Relaxed structures from a DFT study of Mg on Sb's site in Sb2Se3 (Pnma)

They can include metastable forms and reference structures, such as a clean host or a free molecule. Learned potentials proposed many of the starting structures, and made any amorphous part.

A periodic cell (MgSb23Se36, charge -1), relaxed in r2SCAN+rVV10:
60
Lattice="0 0 -11.609 0 -11.9659 0 -12.0115 0 0" pbc="T T T"
Sb -4.291 -4.951 -11.166
Sb -4.271 -8.939 -11.15
Sb -4.263 -0.965 -11.15
Se -10.498 -8.929 -11.006
Se -10.473 -5.067 -11.03
Se -10.461 -1.193 -11.044
Se -6.664 -8.954 -10.107
Se -6.652 -4.972 -10.083
Se -6.666 -0.987 -10.122
Mg -11.544 -11.09 -9.812
Sb -11.664 -7.019 -9.694
Sb -11.669 -3.049 -9.707
Se -3.461 -6.961 -9.351
Se -3.471 -2.961 -9.351
Se -3.515 -10.944 -9.338
Se -9.524 -10.943 -8.113
Se -9.526 -3.056 -8.082
Se -9.542 -6.977 -8.043
Sb -5.699 -10.919 -7.761
Sb -5.636 -6.929 -7.786
Sb -5.647 -2.946 -7.778
Se -0.62 -0.884 -7.489
Se -0.657 -9.003 -7.293
Se -0.692 -4.998 -7.193
Se -4.477 -8.936 -6.422
Se -4.464 -4.927 -6.426
Sb -10.277 -0.947 -6.407
Se -4.483 -0.934 -6.421
Sb -10.261 -9.062 -6.305
Sb -10.295 -5.008 -6.22
Sb -1.714 -7.042 -5.382
Sb -1.733 -10.959 -5.309
Sb -1.745 -2.984 -5.33
Se -7.539 -7.008 -5.182
Se -7.546 -3.006 -5.176
Se -7.524 -10.993 -5.148
Se -11.339 -11.005 -4.336
Se -11.38 -7.008 -4.267
Se -11.387 -2.952 -4.287
Sb -6.351 -8.986 -3.809
Sb -6.397 -5.003 -3.8
Sb -6.337 -1.029 -3.821
Se -2.527 -4.951 -3.581
Se -2.49 -9.038 -3.496
Se -2.504 -0.951 -3.482
Se -8.539 -8.964 -2.254
Se -8.575 -4.982 -2.262
Se -8.524 -0.995 -2.253
Sb -0.336 -4.966 -2.059
Sb -0.297 -8.977 -1.859
Sb -0.313 -1.005 -1.912
Se -5.372 -10.952 -1.487
Se -5.378 -6.956 -1.485
Se -5.371 -2.99 -1.489
Se -1.558 -6.952 -0.671
Se -1.548 -2.991 -0.638
Sb -7.753 -10.967 -0.437
Se -1.399 -10.983 -0.369
Sb -7.787 -6.992 -0.446
Sb -7.776 -2.967 -0.436

A periodic cell (MgSb23Se36, charge +1), relaxed in r2SCAN+rVV10 with forces of up to 0.11 eV/Å left:
60
Lattice="0 0 -11.609 0 -11.9659 0 -12.0115 0 0" pbc="T T T"
Sb -4.24 -8.929 -11.222
Sb -4.264 -4.935 -11.182
Sb -4.273 -0.952 -11.186
Se -10.495 -5.214 -10.953
Se -10.508 -1.254 -11.005
Se -10.391 -9.57 -10.141
Se -6.589 -8.948 -10.132
Se -6.638 -4.973 -10.125
Se -6.641 -0.974 -10.089
Mg -0.113 -11.46 -9.921
Sb -11.739 -3.169 -9.787
Se -3.436 -10.923 -9.401
Se -3.419 -6.951 -9.388
Se -3.456 -2.975 -9.374
Sb -11.659 -7.105 -9.301
Se -9.335 -10.527 -8.193
Se -9.546 -3.064 -8.12
Se -9.459 -6.936 -7.925
Sb -5.612 -10.908 -7.809
Sb -5.572 -6.919 -7.805
Sb -5.623 -2.939 -7.812
Se -0.682 -0.791 -7.641
Se -0.638 -5.071 -7.273
Se -0.615 -8.943 -7.166
Sb -10.391 -0.988 -6.508
Se -4.455 -8.921 -6.396
Se -4.451 -4.923 -6.413
Se -4.489 -0.943 -6.433
Sb -10.24 -4.875 -6.232
Sb -10.225 -8.931 -6.085
Sb -1.721 -6.946 -5.435
Se -7.615 -10.989 -5.264
Sb -1.792 -10.961 -5.338
Sb -1.832 -2.939 -5.263
Se -7.545 -6.979 -5.189
Se -7.568 -3.008 -5.208
Se -11.32 -2.78 -4.557
Se -11.398 -11.002 -4.326
Se -11.41 -6.966 -4.188
Sb -6.456 -8.998 -3.858
Sb -6.431 -1.007 -3.85
Sb -6.376 -4.969 -3.816
Se -2.516 -9.023 -3.535
Se -2.411 -4.867 -3.548
Se -2.497 -0.986 -3.495
Se -8.556 -4.967 -2.253
Se -8.577 -0.97 -2.251
Se -8.612 -8.973 -2.219
Sb -0.288 -8.939 -2.189
Sb -0.232 -4.987 -1.869
Sb -0.262 -1.024 -1.863
Se -5.361 -10.951 -1.503
Se -5.371 -6.96 -1.544
Se -5.37 -2.96 -1.537
Se -1.455 -6.985 -0.701
Se -1.448 -11.013 -0.559
Se -1.556 -3.008 -0.589
Sb -7.732 -6.937 -0.454
Sb -7.76 -2.949 -0.462
Sb -7.733 -10.946 -0.436

A periodic cell (MgSb23Se36, atomic moments summing to 0.7 μB), relaxed in r2SCAN+rVV10:
60
Lattice="0 0 -11.609 0 -11.9659 0 -12.0115 0 0" pbc="T T T"
Sb -4.291 -4.953 -11.151
Sb -4.274 -8.941 -11.142
Sb -4.267 -0.965 -11.137
Se -10.494 -8.915 -10.992
Se -10.464 -5.034 -11.008
Se -10.469 -1.157 -11.024
Se -6.659 -8.957 -10.093
Se -6.65 -4.973 -10.067
Se -6.66 -0.992 -10.103
Mg -11.588 -11.055 -9.801
Sb -11.701 -6.998 -9.72
Sb -11.709 -3.024 -9.725
Se -3.501 -10.948 -9.336
Se -3.456 -6.968 -9.345
Se -3.459 -2.967 -9.345
Se -9.527 -10.936 -8.131
Se -9.553 -6.97 -8.065
Se -9.542 -3.035 -8.095
Sb -5.628 -6.937 -7.77
Sb -5.631 -2.954 -7.764
Sb -5.68 -10.929 -7.744
Se -0.644 -0.881 -7.481
Se -0.671 -9.006 -7.316
Se -0.71 -4.988 -7.21
Se -4.465 -8.943 -6.406
Se -4.457 -4.937 -6.407
Sb -10.293 -0.93 -6.436
Se -4.47 -0.942 -6.402
Sb -10.275 -9.029 -6.34
Sb -10.32 -4.99 -6.24
Sb -1.714 -7.03 -5.387
Sb -1.713 -10.962 -5.317
Sb -1.744 -2.98 -5.325
Se -7.527 -11.003 -5.152
Se -7.545 -7.018 -5.182
Se -7.546 -3.013 -5.181
Se -11.32 -10.999 -4.322
Se -11.364 -7.007 -4.283
Se -11.369 -2.95 -4.286
Sb -6.36 -8.99 -3.811
Sb -6.4 -5.006 -3.802
Sb -6.342 -1.034 -3.823
Se -2.515 -4.962 -3.574
Se -2.473 -9.036 -3.498
Se -2.49 -0.961 -3.48
Se -8.578 -4.984 -2.256
Se -8.53 -0.999 -2.252
Se -8.541 -8.972 -2.246
Sb -0.323 -4.986 -2.065
Sb -0.306 -9 -1.868
Sb -0.312 -1.018 -1.91
Se -5.367 -10.96 -1.485
Se -5.37 -6.963 -1.489
Se -5.366 -3.001 -1.494
Se -1.548 -6.962 -0.671
Se -1.542 -3.008 -0.644
Sb -7.747 -10.979 -0.441
Se -1.407 -10.991 -0.383
Sb -7.77 -7.001 -0.446
Sb -7.764 -2.973 -0.444

A periodic cell (MgSb23Se36, charge -1), relaxed in r2SCAN+rVV10:
60
Lattice="0 0 -11.609 0 -11.9659 0 -12.0115 0 0" pbc="T T T"
Sb -4.309 -9.009 -11.324
Sb -4.31 -0.941 -11.314
Sb -4.267 -4.967 -11.089
Se -10.466 -9.018 -10.952
Se -10.505 -5.026 -10.953
Se -10.483 -1.046 -10.944
Se -6.695 -9.076 -10.25
Se -6.691 -0.882 -10.246
Se -6.639 -4.984 -10.052
Sb -11.684 -11.005 -9.621
Sb -11.689 -7.026 -9.61
Sb -11.706 -3.029 -9.604
Se -3.469 -10.96 -9.445
Se -3.467 -7.001 -9.379
Se -3.484 -2.957 -9.367
Se -9.517 -6.995 -8.051
Se -9.527 -3.004 -8.053
Se -9.506 -10.982 -8.045
Sb -5.582 -10.945 -7.822
Sb -5.614 -6.972 -7.816
Sb -5.638 -2.957 -7.796
Se -0.641 -8.974 -7.273
Se -0.63 -4.991 -7.291
Se -0.646 -0.992 -7.279
Se -4.452 -8.962 -6.424
Se -4.515 -4.955 -6.429
Se -4.46 -0.954 -6.423
Sb -10.257 -8.996 -6.235
Sb -10.254 -5.004 -6.238
Sb -10.264 -1.012 -6.236
Sb -1.743 -6.968 -5.353
Sb -1.743 -2.97 -5.356
Sb -1.749 -10.949 -5.346
Se -7.57 -10.99 -5.154
Se -7.579 -7.026 -5.178
Se -7.588 -2.982 -5.175
Se -11.365 -10.968 -4.308
Se -11.367 -6.978 -4.315
Se -11.365 -2.998 -4.319
Sb -6.474 -5.009 -3.825
Sb -6.449 -9.018 -3.718
Sb -6.459 -0.994 -3.72
Se -2.469 -8.949 -3.54
Se -2.509 -4.971 -3.545
Se -2.466 -0.997 -3.545
Se -8.606 -4.984 -2.235
Se -8.551 -9.077 -2.108
Se -8.559 -0.905 -2.099
Sb -0.287 -8.924 -1.983
Sb -0.342 -4.951 -1.972
Sb -0.286 -0.976 -1.98
Se -5.11 -10.962 -1.663
Se -5.414 -6.966 -1.512
Se -5.409 -3.005 -1.507
Se -1.442 -10.93 -0.622
Se -1.531 -6.947 -0.638
Se -1.535 -2.944 -0.64
Mg -7.418 -10.971 -0.52
Sb -7.787 -7.045 -0.431
Sb -7.786 -2.942 -0.433

A periodic cell (MgSb23Se36, charge +1), relaxed in r2SCAN+rVV10:
60
Lattice="0 0 -11.609 0 -11.9659 0 -12.0115 0 0" pbc="T T T"
Sb -4.286 -5.009 -11.225
Sb -4.242 -9.007 -11.128
Se -10.446 -8.94 -11.043
Se -10.476 -4.925 -10.993
Sb -4.397 -1.042 -11.021
Se -10.503 -0.833 -11.047
Se -6.647 -5.073 -10.083
Se -6.611 -9.048 -9.994
Se -6.765 -1.039 -9.968
Sb -11.692 -10.862 -9.638
Sb -11.621 -6.939 -9.65
Sb -11.628 -2.957 -9.569
Se -3.434 -7.029 -9.363
Se -3.528 -2.941 -9.357
Se -3.477 -11.042 -9.301
Se -9.526 -10.883 -8.087
Se -9.468 -6.907 -8.086
Se -9.462 -2.884 -8.068
Sb -5.68 -6.958 -7.942
Sb -5.696 -11.099 -7.82
Sb -5.687 -3.043 -7.648
Se -0.596 -4.857 -7.407
Se -0.635 -8.866 -7.335
Se -0.626 -0.897 -7.322
Se -4.469 -8.996 -6.496
Se -4.425 -5.015 -6.47
Se -4.508 -1.022 -6.37
Sb -10.268 -8.877 -6.275
Sb -10.254 -4.886 -6.276
Sb -10.269 -0.9 -6.248
Sb -1.706 -10.862 -5.404
Sb -1.72 -6.859 -5.37
Sb -1.752 -2.877 -5.389
Se -7.572 -11.037 -5.192
Se -7.58 -7.105 -5.156
Se -7.517 -3.113 -5.168
Se -11.343 -6.864 -4.366
Se -11.369 -2.903 -4.365
Se -11.342 -10.873 -4.344
Sb -6.08 -9.057 -4.274
Sb -6.364 -5.095 -3.805
Sb -6.451 -1.047 -3.728
Se -2.484 -8.839 -3.608
Se -2.501 -4.876 -3.578
Se -2.519 -0.892 -3.603
Se -8.546 -5.201 -2.277
Se -8.664 -1.188 -2.261
Sb -0.36 -8.835 -1.971
Sb -0.353 -4.822 -1.977
Sb -0.362 -0.853 -2.021
Se -7.835 -9.607 -1.782
Se -5.758 -10.802 -1.556
Se -5.423 -3.076 -1.497
Se -5.269 -7.02 -1.395
Se -1.595 -10.818 -0.695
Se -1.54 -6.83 -0.64
Sb -7.884 -3.211 -0.626
Se -1.546 -2.826 -0.646
Sb -7.592 -7.22 -0.239
Mg -8.107 -11.628 -0.113

A periodic cell (MgSb23Se36, atomic moments summing to 0.7 μB), relaxed in r2SCAN+rVV10:
60
Lattice="0 0 -11.609 0 -11.9659 0 -12.0115 0 0" pbc="T T T"
Sb -4.341 -9.115 -11.347
Sb -4.331 -1.038 -11.293
Se -10.465 -8.917 -10.96
Sb -4.271 -5.066 -11.029
Se -10.49 -4.949 -10.969
Se -10.457 -0.95 -10.958
Se -6.722 -9.156 -10.263
Se -6.706 -0.971 -10.23
Se -6.652 -5.058 -10.022
Sb -11.669 -10.916 -9.627
Sb -11.689 -6.924 -9.612
Sb -11.681 -2.936 -9.621
Se -3.483 -11.033 -9.452
Se -3.473 -7.081 -9.356
Se -3.485 -3.041 -9.346
Se -9.511 -6.922 -8.053
Se -9.512 -2.93 -8.054
Se -9.505 -10.902 -8.036
Sb -5.594 -11.019 -7.802
Sb -5.636 -7.035 -7.799
Sb -5.666 -3.039 -7.789
Se -0.663 -8.903 -7.278
Se -0.652 -4.911 -7.298
Se -0.656 -0.921 -7.291
Se -4.444 -9.039 -6.431
Se -4.515 -5.032 -6.432
Se -4.445 -1.034 -6.444
Sb -10.28 -4.906 -6.253
Sb -10.282 -8.895 -6.245
Sb -10.279 -0.92 -6.245
Sb -1.742 -10.867 -5.339
Sb -1.75 -6.886 -5.34
Sb -1.739 -2.884 -5.344
Se -7.574 -11.064 -5.159
Se -7.571 -7.102 -5.166
Se -7.572 -3.05 -5.184
Se -11.361 -10.901 -4.298
Se -11.375 -6.904 -4.305
Se -11.359 -2.935 -4.315
Sb -6.465 -5.077 -3.805
Sb -6.454 -1.074 -3.759
Sb -6.447 -9.08 -3.73
Se -2.488 -8.891 -3.533
Se -2.518 -4.899 -3.542
Se -2.474 -0.931 -3.54
Se -8.599 -5.051 -2.25
Se -8.549 -9.155 -2.111
Se -8.546 -0.989 -2.126
Sb -0.305 -8.864 -1.981
Sb -0.354 -4.89 -1.965
Sb -0.295 -0.916 -1.982
Se -5.095 -11.042 -1.638
Se -5.402 -7.046 -1.543
Se -5.389 -3.083 -1.533
Se -1.447 -10.868 -0.613
Se -1.531 -6.882 -0.62
Se -1.524 -2.876 -0.613
Mg -7.432 -11.072 -0.509
Sb -7.771 -3.023 -0.468
Sb -7.772 -7.152 -0.436

A periodic cell (MgSb23Se36, charge +1), relaxed in r2SCAN+rVV10:
60
Lattice="0 0 -11.609 0 -11.9659 0 -12.0115 0 0" pbc="T T T"
Sb -4.273 -8.971 -11.201
Sb -4.264 -4.987 -11.196
Sb -4.227 -0.99 -11.231
Se -10.54 -8.839 -10.953
Se -10.493 -4.891 -10.939
Se -10.415 -0.695 -10.417
Se -6.639 -8.977 -10.113
Se -6.629 -4.98 -10.115
Se -6.578 -1.012 -10.149
Mg -11.973 -10.671 -9.677
Sb -11.748 -6.905 -9.704
Se -3.463 -10.977 -9.396
Se -3.455 -6.976 -9.382
Se -3.415 -2.991 -9.397
Sb -11.731 -2.942 -9.378
Se -9.477 -11.5 -8.514
Se -9.56 -6.933 -8.067
Se -9.5 -3.078 -7.986
Sb -5.636 -10.963 -7.806
Sb -5.614 -6.957 -7.817
Sb -5.566 -2.98 -7.804
Se -0.712 -9.114 -7.571
Se -0.661 -0.999 -7.306
Se -0.66 -4.943 -7.227
Se -4.491 -8.962 -6.432
Sb -10.432 -8.929 -6.392
Se -4.447 -4.971 -6.411
Se -4.46 -0.96 -6.402
Sb -10.274 -1.037 -6.277
Sb -10.247 -5.042 -6.219
Sb -1.716 -3.023 -5.408
Se -7.63 -11.013 -5.256
Sb -1.813 -10.908 -5.261
Se -7.579 -7.024 -5.218
Sb -1.826 -6.996 -5.238
Se -7.56 -3.047 -5.214
Se -11.283 -7.194 -4.52
Se -11.4 -10.956 -4.324
Se -11.373 -2.928 -4.268
Sb -6.43 -9.023 -3.88
Sb -6.46 -1.021 -3.879
Sb -6.4 -5.039 -3.823
Se -2.484 -8.96 -3.454
Se -2.364 -5.047 -3.532
Se -2.503 -0.94 -3.488
Se -8.572 -8.999 -2.254
Se -8.565 -4.997 -2.255
Se -8.603 -1.005 -2.227
Sb -0.262 -0.937 -2.173
Sb -0.152 -4.939 -1.783
Sb -0.211 -8.935 -1.73
Se -5.362 -10.978 -1.513
Se -5.376 -6.992 -1.533
Se -5.374 -3.007 -1.54
Se -1.38 -2.925 -0.651
Se -1.537 -6.891 -0.584
Sb -7.736 -10.993 -0.451
Se -1.406 -10.917 -0.468
Sb -7.761 -7.02 -0.461
Sb -7.733 -3.018 -0.442

A periodic cell (MgSb23Se36, atomic moments summing to 0.7 μB), relaxed in r2SCAN+rVV10:
60
Lattice="0 0 -11.609 0 -11.9659 0 -12.0115 0 0" pbc="T T T"
Sb -4.278 -8.959 -11.168
Sb -4.301 -4.978 -11.164
Sb -4.275 -0.986 -11.147
Se -10.481 -8.86 -11.011
Se -10.461 -4.976 -11.02
Se -10.513 -1.067 -10.989
Se -6.661 -8.979 -10.11
Se -6.657 -4.985 -10.074
Se -6.664 -1.013 -10.108
Mg -11.618 -10.902 -9.742
Sb -11.695 -6.966 -9.716
Sb -11.698 -2.987 -9.722
Se -3.505 -10.968 -9.352
Se -3.462 -6.984 -9.363
Se -3.456 -2.986 -9.358
Se -9.499 -10.979 -8.14
Se -9.529 -6.941 -8.094
Se -9.545 -3.012 -8.088
Sb -5.63 -6.958 -7.783
Sb -5.623 -2.971 -7.779
Sb -5.675 -10.949 -7.75
Se -0.638 -9.07 -7.485
Se -0.652 -0.924 -7.373
Se -0.707 -4.969 -7.223
Sb -10.283 -9.029 -6.424
Se -4.468 -8.959 -6.418
Se -4.46 -4.961 -6.419
Se -4.466 -0.961 -6.405
Sb -10.267 -0.93 -6.382
Sb -10.319 -4.978 -6.239
Sb -1.736 -6.962 -5.361
Sb -1.717 -2.929 -5.384
Sb -1.708 -10.949 -5.339
Se -7.531 -11.017 -5.159
Se -7.555 -7.039 -5.189
Se -7.546 -3.036 -5.192
Se -11.318 -10.948 -4.339
Se -11.362 -7.019 -4.323
Se -11.36 -2.955 -4.295
Sb -6.366 -9.008 -3.818
Sb -6.41 -5.03 -3.808
Sb -6.36 -1.051 -3.819
Se -2.505 -4.979 -3.597
Se -2.487 -9 -3.508
Se -2.47 -0.932 -3.51
Se -8.586 -5.005 -2.265
Se -8.548 -1.02 -2.256
Se -8.544 -8.991 -2.249
Sb -0.314 -4.975 -2.068
Sb -0.329 -8.966 -1.902
Sb -0.301 -0.98 -1.897
Se -5.379 -10.983 -1.492
Se -5.374 -6.982 -1.496
Se -5.384 -3.02 -1.504
Se -1.543 -6.933 -0.662
Se -1.548 -2.995 -0.685
Sb -7.781 -3.014 -0.453
Sb -7.758 -11.014 -0.441
Se -1.415 -10.954 -0.401
Sb -7.775 -7.036 -0.444

A periodic cell (MgSb23Se36, atomic moments summing to 0.7 μB), relaxed in r2SCAN+rVV10:
60
Lattice="0 0 -11.609 0 -11.9659 0 -12.0115 0 0" pbc="T T T"
Sb -4.28 -8.958 -11.152
Sb -4.297 -4.974 -11.159
Sb -4.28 -0.984 -11.149
Se -10.504 -8.922 -11.003
Se -10.448 -5.009 -11.034
Se -10.518 -1.079 -10.994
Se -6.665 -8.974 -10.107
Se -6.656 -4.983 -10.081
Se -6.669 -1.006 -10.112
Mg -11.663 -10.964 -9.66
Sb -11.673 -6.991 -9.714
Sb -11.679 -3.01 -9.714
Se -3.458 -6.981 -9.359
Se -3.456 -2.982 -9.361
Se -3.503 -10.966 -9.35
Se -9.47 -10.983 -8.155
Se -9.512 -6.966 -8.106
Se -9.515 -3.04 -8.114
Sb -5.63 -6.956 -7.777
Sb -5.624 -2.964 -7.77
Sb -5.675 -10.944 -7.74
Se -0.616 -9.077 -7.47
Se -0.612 -0.913 -7.462
Se -0.681 -4.992 -7.238
Sb -10.251 -9.049 -6.417
Se -4.461 -8.954 -6.415
Se -4.452 -4.955 -6.421
Se -4.46 -0.956 -6.406
Sb -10.243 -0.95 -6.43
Sb -10.304 -5 -6.236
Sb -1.701 -7.005 -5.375
Sb -1.699 -2.968 -5.365
Sb -1.68 -10.972 -5.338
Se -7.514 -11.016 -5.159
Se -7.54 -7.032 -5.192
Se -7.536 -3.029 -5.195
Se -11.283 -10.983 -4.365
Se -11.328 -7.032 -4.338
Se -11.332 -2.973 -4.314
Sb -6.354 -9.002 -3.812
Sb -6.395 -5.024 -3.812
Sb -6.344 -1.048 -3.817
Se -2.474 -4.991 -3.61
Se -2.448 -9.03 -3.524
Se -2.446 -0.958 -3.515
Se -8.542 -8.984 -2.258
Se -8.574 -4.996 -2.27
Se -8.543 -1.014 -2.264
Sb -0.286 -4.993 -2.052
Sb -0.294 -8.999 -1.862
Sb -0.281 -1 -1.875
Se -5.379 -10.975 -1.496
Se -5.376 -6.978 -1.498
Se -5.377 -3.014 -1.499
Se -1.539 -6.956 -0.684
Se -1.54 -3.016 -0.691
Sb -7.762 -10.999 -0.451
Sb -7.776 -7.017 -0.451
Sb -7.777 -2.995 -0.451
Se -1.424 -10.98 -0.403

A periodic cell (MgSb23Se36, charge -1), relaxed in r2SCAN+rVV10:
60
Lattice="0 0 -11.609 0 -11.9659 0 -12.0115 0 0" pbc="T T T"
Sb -4.309 -4.959 -11.167
Sb -4.277 -8.939 -11.145
Sb -4.28 -0.966 -11.142
Se -10.468 -8.874 -11.023
Se -10.474 -5.009 -11.03
Se -10.508 -1.126 -11.028
Se -6.673 -8.96 -10.106
Se -6.67 -4.969 -10.083
Se -6.676 -0.99 -10.11
Mg -11.538 -10.95 -9.789
Sb -11.655 -6.996 -9.68
Sb -11.661 -3.02 -9.698
Se -3.476 -2.965 -9.352
Se -3.526 -10.947 -9.337
Se -3.479 -6.963 -9.349
Se -9.501 -11.004 -8.116
Se -9.513 -6.95 -8.064
Se -9.53 -3.032 -8.074
Sb -5.653 -6.933 -7.776
Sb -5.648 -2.947 -7.777
Sb -5.706 -10.921 -7.749
Se -0.611 -9.069 -7.443
Se -0.635 -0.942 -7.354
Se -0.679 -4.986 -7.208
Sb -10.252 -9.073 -6.377
Se -4.484 -8.934 -6.421
Se -4.471 -4.935 -6.425
Se -4.484 -0.938 -6.416
Sb -10.251 -0.965 -6.345
Sb -10.291 -5.019 -6.209
Sb -1.731 -6.995 -5.359
Sb -1.716 -2.939 -5.389
Sb -1.717 -10.958 -5.329
Se -7.547 -7.01 -5.174
Se -7.543 -3.012 -5.177
Se -7.52 -10.995 -5.145
Se -11.328 -10.964 -4.346
Se -11.371 -7.023 -4.314
Se -11.381 -2.965 -4.283
Sb -6.352 -8.986 -3.805
Sb -6.398 -5.008 -3.794
Sb -6.342 -1.034 -3.808
Se -2.522 -4.987 -3.604
Se -2.493 -9.006 -3.504
Se -2.489 -0.928 -3.513
Se -8.538 -8.969 -2.252
Se -8.581 -4.983 -2.26
Se -8.539 -0.996 -2.257
Sb -0.341 -4.967 -2.064
Sb -0.32 -8.948 -1.875
Sb -0.304 -0.982 -1.895
Se -5.384 -10.958 -1.487
Se -5.382 -6.958 -1.484
Se -5.387 -2.993 -1.487
Se -1.569 -2.99 -0.685
Se -1.558 -6.935 -0.647
Sb -7.767 -10.976 -0.439
Se -1.405 -10.951 -0.379
Sb -7.79 -7.002 -0.435
Sb -7.796 -2.977 -0.438

A periodic cell (MgSb23Se36, charge -1), relaxed in r2SCAN+rVV10:
60
Lattice="0 0 -11.609 0 -11.9659 0 -12.0115 0 0" pbc="T T T"
Sb -4.313 -4.976 -11.163
Sb -4.29 -8.967 -11.139
Se -10.477 -5.043 -11.051
Sb -4.291 -0.989 -11.14
Se -10.52 -8.94 -11.001
Se -10.522 -1.133 -11.017
Se -6.683 -8.978 -10.099
Se -6.673 -4.995 -10.08
Se -6.685 -1.012 -10.103
Mg -11.62 -11.02 -9.691
Sb -11.651 -7.016 -9.675
Sb -11.666 -3.044 -9.699
Se -3.534 -10.969 -9.333
Se -3.482 -6.983 -9.35
Se -3.482 -2.986 -9.349
Se -9.481 -10.986 -8.124
Se -9.51 -6.966 -8.075
Se -9.52 -3.061 -8.098
Sb -5.651 -6.955 -7.77
Sb -5.653 -2.967 -7.768
Sb -5.713 -10.941 -7.735
Se -0.607 -0.91 -7.461
Se -0.605 -9.064 -7.423
Se -0.673 -5.004 -7.208
Sb -10.236 -9.077 -6.366
Se -4.485 -8.955 -6.411
Se -4.471 -4.955 -6.42
Sb -10.247 -0.965 -6.398
Se -4.491 -0.959 -6.41
Sb -10.287 -5.017 -6.211
Sb -1.713 -7.021 -5.369
Sb -1.719 -2.972 -5.355
Sb -1.711 -10.972 -5.332
Se -7.549 -7.03 -5.169
Se -7.55 -3.028 -5.174
Se -7.526 -11.015 -5.138
Se -11.316 -10.994 -4.373
Se -11.363 -7.029 -4.305
Se -11.367 -2.973 -4.304
Sb -6.359 -9.006 -3.792
Sb -6.401 -5.025 -3.795
Sb -6.352 -1.053 -3.8
Se -2.505 -4.982 -3.61
Se -2.48 -9.036 -3.516
Se -2.479 -0.948 -3.513
Se -8.581 -5.002 -2.258
Se -8.552 -8.99 -2.247
Se -8.548 -1.017 -2.249
Sb -0.316 -4.978 -2.049
Sb -0.308 -8.977 -1.854
Sb -0.299 -0.992 -1.871
Se -5.395 -10.979 -1.48
Se -5.398 -6.98 -1.479
Se -5.397 -3.011 -1.48
Se -1.565 -6.949 -0.678
Se -1.566 -3.002 -0.681
Sb -7.78 -10.993 -0.431
Se -1.431 -10.978 -0.379
Sb -7.805 -7.017 -0.43
Sb -7.804 -2.997 -0.429

A periodic cell (MgSb47Se72, atomic moments summing to 0.7 μB), relaxed in r2SCAN+rVV10:
120
Lattice="0 11.9659 11.609 0 11.9659 -11.609 -12.0115 0 11.609" pbc="T T T"
Se -0.61 11.03 -7.561
Se -0.614 14.89 -7.515
Sb -1.693 12.951 -5.526
Sb -1.752 8.935 -5.419
Sb -6.338 10.942 -3.855
Se -2.524 10.986 -3.661
Se -2.517 14.902 -3.674
Se -2.535 7.019 -3.596
Se -8.52 10.957 -2.29
Sb -0.398 10.985 -2.071
Sb -0.393 14.897 -2.077
Sb -0.352 18.849 -2.065
Sb -0.341 7.04 -2.049
Sb -0.301 3.013 -1.836
Se -5.369 8.969 -1.529
Se -5.388 12.957 -1.517
Se -5.375 16.946 -1.526
Se -1.556 5.063 -0.661
Se -1.548 9.019 -0.678
Se -1.566 12.95 -0.667
Se -1.55 16.876 -0.696
Se -1.548 20.85 -0.665
Sb -7.763 8.988 -0.483
Sb -7.762 12.948 -0.465
Sb -4.28 6.991 0.419
Sb -4.281 10.971 0.422
Sb -4.28 14.959 0.424
Sb -4.279 18.94 0.415
Se -10.493 10.82 0.568
Se -6.654 6.982 1.482
Se -6.677 10.965 1.462
Se -6.676 14.946 1.468
Mg -11.575 12.946 1.803
Se -3.479 4.993 2.23
Se -3.484 8.986 2.227
Se -3.501 12.96 2.23
Se -3.485 16.937 2.225
Se -3.48 20.932 2.225
Se -9.437 12.959 3.391
Se -9.485 8.905 3.465
Se -9.491 16.996 3.476
Sb -5.654 5.003 3.784
Sb -5.647 8.985 3.81
Sb -5.661 12.966 3.828
Sb -5.646 16.949 3.81
Sb -5.657 20.938 3.782
Se -0.669 7.029 4.343
Se -0.659 10.974 4.345
Se -0.673 18.873 4.332
Se -0.661 14.932 4.352
Se -4.485 3 5.143
Sb -10.249 11.022 5.107
Sb -10.24 14.885 5.134
Se -4.485 22.939 5.14
Se -4.471 6.996 5.156
Se -4.468 10.974 5.179
Se -4.465 14.957 5.176
Se -4.468 18.946 5.153
Sb -10.296 6.998 5.349
Sb -10.287 18.921 5.352
Sb -1.726 4.98 6.153
Sb -1.729 8.996 6.288
Sb -1.725 16.896 6.27
Se -7.53 0.983 6.416
Se -7.535 4.973 6.406
Se -7.545 8.969 6.399
Se -7.52 12.956 6.419
Sb -1.758 12.951 6.402
Se -7.539 16.927 6.399
Se -7.535 20.919 6.399
Se -11.382 8.998 7.234
Se -11.346 12.943 7.164
Se -11.374 16.901 7.237
Se -11.359 4.977 7.344
Sb -6.34 2.983 7.764
Sb -6.366 6.971 7.762
Sb -6.342 10.952 7.756
Sb -6.329 14.945 7.762
Sb -6.359 18.922 7.756
Se -2.535 6.915 8.002
Se -2.528 10.981 8.167
Se -2.528 14.924 8.159
Se -8.524 2.984 9.325
Se -8.538 6.979 9.322
Se -8.52 10.964 9.331
Se -8.513 14.95 9.328
Se -8.534 18.929 9.314
Sb -0.299 10.922 9.755
Se -5.35 8.965 10.09
Se -5.339 12.962 10.082
Se -5.35 16.956 10.09
Sb -7.767 4.945 11.139
Sb -7.739 8.949 11.129
Sb -7.726 12.95 11.121
Sb -7.738 16.955 11.125
Se -1.383 12.954 11.248
Sb -4.254 10.971 12.039
Sb -4.263 14.961 12.039
Se -10.501 3.12 12.177
Se -10.463 7.072 12.178
Se -10.458 10.992 12.218
Se -10.457 14.909 12.209
Se -10.453 18.829 12.173
Se -6.651 6.966 13.089
Se -6.638 10.957 13.085
Se -6.643 14.964 13.089
Sb -11.672 5.045 13.477
Sb -11.677 20.87 13.476
Sb -11.645 9.028 13.567
Sb -11.655 12.96 13.584
Sb -11.638 16.895 13.56
Se -3.506 12.969 13.852
Se -9.499 8.977 15.167
Se -9.502 12.959 15.178
Se -9.489 16.93 15.157
Sb -5.682 12.972 15.411
Sb -10.296 10.975 16.988
Sb -10.285 14.954 16.979
Se -11.361 8.967 18.967
Se -11.343 12.956 18.966
